Calculated properties

Within PET-MAD-S 1.6 (machine-learned potential), ordered Nb0.25Ta0.75 (P4/mmm) is found to have a shear modulus (VRH average) of 29.40 GPa, an aggregate Young's modulus Y (VRH) of 81.90 GPa, a C11 of 171.9 GPa, a C12 of 94.20 GPa, a C13 of 114.8 GPa and a C33 of 154.9 GPa.
Within DFT-PBEsol, NaSrP (P-62m) is found to have a lowest q = 0 optical phonon frequency ν_opt (minus sign if imaginary) of 90.37 cm⁻¹, a κl,avg (300 K) of 2.790 W/(m·K), an in-plane (⊥ c) lattice thermal conductivity at 300 K of 2.595 W/(m·K), a c-axis lattice thermal conductivity at 300 K of 3.180 W/(m·K) and an average lattice thermal conductivity of the isotopically pure crystal at 300 K of 2.793 W/(m·K).
Within DFT-PBE, layered LiCoO2 (R-3m) (at 5 GPa) is found to have a mean atomic volume of 8.0 A^3/atom. In the lab, LiCoO2 (R-3m) at ambient pressure shows a volume of 8.06 Å³/atom (diffraction).
Within PW91, HfTaC2 (P4/mmm) (1 + 1 superlattice) is found to have a near-Fermi-level density of states (DOS, window half-width ≈ 0.4 eV) of 0.267 states/eV per atom, an isotropically averaged Drude plasma energy of 6.464 eV, an in-plane Drude plasma frequency of 6.310 eV, a Drude plasma energy ħω_p along the c axis of 6.762 eV, an orientation-averaged ρλ product of 9.887 10⁻¹⁶ Ω m² and a basal-plane ρλ of 10.36 10⁻¹⁶ Ω m².
Within MACE-MPA-0 (machine-learned potential), LaH (P63/mmc) is found to have a mean atomic volume of 18.1 A^3/atom.
Within DFT-PBE, ordered Mg0.5Zn0.5Se (R-3m) (-2.4% uniaxial strain along [0001]) is found to have a total energy per atom referenced to zero strain of 3.934 meV/atom and a uniaxial normal stress (compression negative) of -2.545 GPa.
Within DFT-PBEsol, cubic GaP is found to have a mean atomic volume of 20.1 A^3/atom. Experimentally, it has a volume of 20.24 Å³/atom (diffraction).
Within GW (G₀W₀@PBE), zinc-blende ZnS (F-43m) (+3% biaxial strain in the (001) plane, other dimensions held) is found to have a calculated bandgap energy of 3.02 eV. As measured, unstrained ZnS (zinc blende, F-43m) has a band gap of 3.68 eV (direct, bulk).
CdPt (P-6m2) was studied in DFT (LDA), where its calculated bandgap energy equals 0.00 eV.
HfZrBSi (P4/mmm) (on the lattice of HfZrCSi) was studied in DFT-PBEsol, where its average nearest-neighbor distance ⟨dNN⟩ equals 2.496 Å and its mean distance between the boron site and the 6 closest atoms equals 2.501 Å.
Within DFT-PBE, ordered Sc0.5Al0.5N (R3m) is found to have a calculated smallest valence-to-conduction band gap at the same k-point of 3.153 eV.
Within revPBE, rock-salt BaS (+0.75% biaxial strain in the (111) plane) is found to have a directional harmonic mean hole mass ⟨1/mh*⟩⁻¹ of 0.609 m_e, a total energy per atom referenced to zero strain of 0.810 meV/atom and an average in-plane normal stress (+ tensile, − compressive) of 0.502 GPa.
zinc-blende CdTe (F-43m) was studied in PBE0@PBE, where its calculated smallest valence-to-conduction band gap at the same k-point equals 2.161 eV. In experiments on it, the band gap is 1.45 eV (bulk).
rock-salt HfC (at 16 GPa) was studied in DFT-PBE, where its near-Fermi-level density of states (DOS, window half-width ≈ 0.2 eV) equals 0.136 states/eV per atom.
H2CdO2 (P-3m1) (+1% biaxial strain in the (0001) plane) was studied in PBE+D3(BJ), where its calculated smallest valence-to-conduction band gap at the same k-point equals 2.094 eV.
Within DFT-PBEsol, NaTlO2 (R-3m) (at 3 GPa) (remark: without LO-TO splitting) is found to have a highest phonon wavenumber at q = 0 (without LO–TO splitting) of 435 cm⁻¹.
Within DFT-r2SCAN, NaSnSi (P4/nmm) (remark: without LO-TO splitting) is found to have a highest phonon wavenumber at q = 0 (without LO–TO splitting) of 253 cm⁻¹.
Au2Na (Fd-3m) (on the lattice of Au2Pb) was studied in DFT-PBEsol, where its average nearest-neighbor distance ⟨dNN⟩ equals 2.973 Å and its mean distance between the sodium site and the 16 closest atoms equals 3.333 Å.
Within rev-vdW-DF2, hexagonal graphite (C) (+1.2% biaxial strain in the (0001) plane) is found to have a shear modulus (VRH average) of 120.6 GPa, an aggregate Young's modulus Y (VRH) of 282.6 GPa, a C11 of 984.8 GPa, a C12 of 140.4 GPa, a C13 of -10.98 GPa and a C33 of 41.80 GPa. Experimentally, unstrained C (graphite (hexagonal), P63/mmc) has a C12 of 180 GPa (single crystal). Experimentally, unstrained C (graphite, P63/mmc) has a shear modulus of 9.7 GPa (polycrystal, 298 K, isotropic graphite, extrapolated to zero porosity), a Young's modulus of 1000 GPa (single crystal, whisker, tensile along whisker axis), a C11 of 1060 GPa (298 K, highly ordered pyrolytic graphite, in air), a C13 of 15 GPa (velocity of sound) and a C33 of 36.5 GPa (298 K, highly ordered pyrolytic graphite, in air).
Na3As-type Li3P (+2% biaxial strain in the (0001) plane, other dimensions held) was studied in DFT-PBEsol, where its total energy per atom referenced to zero strain equals 3.681 meV/atom and its average in-plane normal stress (+ tensile, − compressive) equals 2.278 GPa.
Within DFT-PBEsol, RhNiAl2 (P4/mmm) is found to have a bulk elastic modulus of 190 GPa.
wurtzite AlN (P6_3mc) (+1.5% biaxial strain in the (0001) plane) was studied in PET-OMAD-S (machine-learned potential), where its mean atomic volume equals 10.7 A^3/atom. Experimentally, unstrained AlN (P63mc) has a volume of 10.43 Å³/atom (diffraction).
Within DFT-r2SCAN, Zr3MoAl2N2 (P3m1) (on the lattice of Ti3MoAl2N2) is found to have a near-Fermi-level density of states (DOS, window half-width ≈ 0.2 eV) of 0.342 states/eV per atom.
Hf2Al (I4/mcm) (on the lattice of Hf2Ni) was studied in DFT-r2SCAN, where its near-Fermi-level density of states (DOS, window half-width ≈ 0.2 eV) equals 0.769 states/eV per atom.